Computed values

With HSE06, we obtain for alpha-PbO2-type SnO2 (Pbcn) a computed energy band gap of 3.2 eV. In the lab, SnO2 (Pbcn) shows a band gap of 3.74 eV (film, optical transmission).
With DD-r2SCANH with spin-orbit coupling, we obtain for Cs2TlTaS4 (Aem2) a computed energy band gap of 4.3 eV.
With an optimally tuned hybrid with spin-orbit coupling, we obtain for Al$_{2}$SbAsO$_{6}$ (R3, no. 146) a computed energy band gap of 5.4 eV.
Calculations on Gd$_{2}$MgPb$_{2}$ (P4/mbm, no. 127) with r²SCAN yield a computed energy band gap of 0.0 eV.
Calculations on NiBi (Ibam, no. 72) with r2SCAN+rVV10 yield a computed energy band gap of 0.0 eV. In experiments on NiBi (B8_1, P63/mmc), the band gap is 0 eV (a metal, no gap).
With optB86b-vdW, we obtain for CsAc$_{5}$Bi$_{4}$S$_{2}$ (P$\bar{3}$m1, no. 164) a computed energy band gap of 0.0 eV.
Calculations on KNbWO$_{6}$ (Pmn2$_{1}$, no. 31) with PBEsol yield a computed energy band gap of 1.8 eV.
Calculations on Ta$_{7}$V$_{2}$O$_{9}$ (P4/mmm, no. 123) with PBE yield a computed energy band gap of 0.0 eV.
With r2SCAN+rVV10, we obtain for K$_{2}$CuNiCl$_{6}$ (P2$_{1}$/c, no. 14) a computed energy band gap of 0.6 eV.
Calculations on LiNi$_{2}$TeO$_{6}$ (P1, no. 1) with r²SCAN yield a computed energy band gap of 0.7 eV.
With r²SCAN, we obtain for Co8Al (R-3) a computed energy band gap of 0.0 eV.
Calculations on KFeIO6 (P312) with r2SCAN+U yield a computed energy band gap of 0.5 eV.
Calculations on Re3S2Br5 (R3) with r²SCAN yield a computed energy band gap of 2.2 eV.
With HSE06, we obtain for CaBe(CO3)2 (I-42d) a computed energy band gap of 7.1 eV.
With HSE06, we obtain for CsTlO$_{2}$ (I$\bar{4}$2d, no. 122) a computed energy band gap of 1.8 eV.
Calculations on NaLiBa$_{2}$F$_{6}$ (Fm$\bar{3}$m, no. 225) with HSE06 yield a computed energy band gap of 8.5 eV.